Simulation summary

HSE06@PBE gives the Au_{Ag} defect (site 1 of 3) in Li₃Ag₃Cl₅Br in No. 156 (1 of 9 replaced) a calculated widest gap near the Fermi level of 2.278 eV and a calculated gap between filled and empty levels of 2.278 eV.
PBE0 gives NiFeSb in No. 160 a calculated widest gap near the Fermi level of 0.868 eV, a calculated gap between filled and empty levels of 0.868 eV and a largest spin moment on one atom of 3.529 μB.
BLYP predicts that Sc₃InO₆ in No. 146 has a calculated widest gap near the Fermi level of 3.908 eV and a calculated gap between filled and empty levels of 3.908 eV.
PBEsol predicts that Zn₃S₂Se in No. 160 has a calculated widest gap near the Fermi level of 1.542 eV and a calculated gap between filled and empty levels of 1.542 eV.
r2SCAN+D4 predicts that NaBeSb in No. 194 (with -1.6% equibiaxial strain applied parallel to (0001)) has a calculated widest gap near the Fermi level of 1.060 eV and a calculated gap between filled and empty levels of 1.060 eV.
Experimentally, NaI (Fm-3m) has a band gap of 5.9 eV (300 K, Tl-activated scintillator). HSE06 predicts that rock-salt NaI has a calculated widest gap near the Fermi level of 4.782 eV and a calculated gap between filled and empty levels of 4.782 eV.
PBE+D3(BJ) predicts that a neutral O vacancy (5-fold site) in Li2CdSiO4 in C2/m (under -2.4% of biaxial strain in the (001) plane (on the ordered crystal's own axes), 24-atom cell) has a calculated widest gap near the Fermi level of 1.291 eV and a calculated gap between filled and empty levels of 1.291 eV.
In the lab, undoped Bi2Se2Te (alloy, R-3m) shows a band gap of 0.25 eV (ARPES at 10-80 K). PBE+D3(BJ) predicts that the As_{Te} defect in tetradymite-type Bi₂Se₂Te (25% As substitution) has a calculated widest gap near the Fermi level of 0.462 eV and a calculated gap between filled and empty levels of 0.000 eV.
HSE06@PBE predicts that Mg₂SnGeO₆ in No. 146 has a calculated widest gap near the Fermi level of 4.593 eV and a calculated gap between filled and empty levels of 4.593 eV.
In experiments on LiBr (Fm-3m), the band gap is 7.6 eV. HSE06+D3(BJ) predicts that LiBr in No. 194 has a calculated widest gap near the Fermi level of 6.134 eV and a calculated gap between filled and empty levels of 6.134 eV.
PBE+D3 predicts that the Na_{Mg} defect (10-fold site) in Mg₃AsSb in No. 6 (1 of 18 replaced) has a calculated widest gap near the Fermi level of 0.281 eV and a calculated gap between filled and empty levels of 0.000 eV.
revTPSS gives Mo₂S₃Te in No. 156 a calculated widest gap near the Fermi level of 0.209 eV and a calculated gap between filled and empty levels of 0.209 eV.
PBEsol predicts that WSTe in No. 164 (-2.25% biaxial strain in the (0001) plane, indexed on the ordered cell) has a calculated widest gap near the Fermi level of 0.259 eV and a calculated gap between filled and empty levels of 0.259 eV.
When La2O3 (P-3m1) is measured, the band gap is 6.0 eV (approximate). LAK gives hexagonal La₂O₃ in No. 164 a calculated widest gap near the Fermi level of 4.320 eV and a calculated gap between filled and empty levels of 4.320 eV.
PBE0 gives the P_{Si} defect (next to 3 Si and 1 Sn) in SnSi₃ in No. 160 (+3% equibiaxial strain in (0001) ∥ cubic {111}, replacing 1 in every 21) a calculated widest gap near the Fermi level of 0.426 eV and a calculated gap between filled and empty levels of 0.000 eV.
PBE0@PBE predicts that the neutral Te_{Sb} defect in Li₃SbTe₄ in No. 215 (calculated in a cell of 32 atoms) (remark: doubtful) has a calculated widest gap near the Fermi level of 1.194 eV.
PBE predicts that the neutral Sn_{Ge} defect (site 1 of 2) in SnGeSiN₄ in No. 6 (calculated in a cell of 28 atoms) has a calculated widest gap near the Fermi level of 1.419 eV and a calculated gap between filled and empty levels of 1.419 eV.
HSE06@PBE gives the C_{N} defect (site 3 of 8) in Ge₃Si₃N₈ in No. 6 (1 of 16 replaced) a calculated widest gap near the Fermi level of 2.307 eV, a calculated gap between filled and empty levels of 2.029 eV, a net spin moment of the cell of 1 μB and a largest spin moment on one atom of 0.225 μB.
Experiment gives Cd0.25Zn0.75S (alloy, P63mc) a band gap of 3.2 eV (film, optical absorption). AM05+U predicts that the neutral V_{Zn} defect (site 1 of 3) in CdZn₃S₄ in No. 156 (calculated in a cell of 32 atoms) has a calculated widest gap near the Fermi level of 1.765 eV and a calculated gap between filled and empty levels of 0.000 eV.
r²SCAN predicts that ZrTi3O8 in C222 has a calculated widest gap near the Fermi level of 2.662 eV and a calculated gap between filled and empty levels of 2.662 eV.
PBE0@PBE predicts that α-LiSiNO has a calculated widest gap near the Fermi level of 7.606 eV and a calculated gap between filled and empty levels of 7.606 eV.
In the lab, BN (hexagonal (α-BN), P63/mmc) shows a band gap of 6.0 eV (approximate). PBEsol0 gives w-BN in P63mc a calculated widest gap near the Fermi level of 7.134 eV and a calculated gap between filled and empty levels of 7.134 eV.
In the lab, GaTe0.5Se0.5 (alloy, monoclinic, C2/m) shows a band gap of 1.8 eV (nanostructure, photoluminescence). PBE+D3(BJ) gives a neutral Cu interstitial in Ga2TeSe in P3m1 (48-atom cell) (remark: doubtful) a calculated widest gap near the Fermi level of 0.238 eV.
PBE predicts that YSc₂AlN₄ in No. 10 has a calculated widest gap near the Fermi level of 0.257 eV and a calculated gap between filled and empty levels of 0.257 eV.
HSE06@PBE predicts that a neutral O vacancy (site 2 of 3) in Sn3GeO8 in Cmmm (24-atom cell) has a calculated widest gap near the Fermi level of 2.676 eV and a calculated gap between filled and empty levels of 2.676 eV.
When undoped ScPb2NbO6 (alloy, Pm-3m) is measured, the band gap is 3.2 eV (optical absorption edge). PBE0 gives the neutral V_{O} defect (next to 2 Sc) in ScPb₂NbO₆ in No. 38 (calculated in a cell of 30 atoms) (remark: doubtful) a calculated widest gap near the Fermi level of 2.319 eV.
As measured, undoped ZnS (zincblende, F-43m) has a band gap of 3.7 eV (300 K). PBEsol predicts that the neutral Cuᵢ defect in zinc-blende ZnS in No. 216 (calculated in a cell of 32 atoms) has a calculated widest gap near the Fermi level of 1.586 eV and a calculated gap between filled and empty levels of 0.000 eV.
PBE predicts that Bi substituting for As (next to 1 Al and 3 Ga) in Ga2AlAs3 in Imm2 (under +0.75% of biaxial strain in the (001) plane, 1 in 15) has a calculated widest gap near the Fermi level of 0.702 eV and a calculated gap between filled and empty levels of 0.702 eV.
PBE predicts that K substituting for Ba in BaSrCuO2Br in R3m (1 in 4) has a calculated widest gap near the Fermi level of 2.644 eV and a calculated gap between filled and empty levels of 0.000 eV.
In experiments on InGaP2 (phase not stated), the band gap is 1.8 eV. HSE06 gives InGaP2 in Pmn21 a calculated widest gap near the Fermi level of 1.838 eV and a calculated gap between filled and empty levels of 1.838 eV.
HSE06@PBE gives CaMg₃H₈ in No. 71 a calculated widest gap near the Fermi level of 3.922 eV and a calculated gap between filled and empty levels of 3.922 eV.
r²SCAN gives GaAlN₂ in No. 26 a calculated widest gap near the Fermi level of 3.358 eV and a calculated gap between filled and empty levels of 3.358 eV.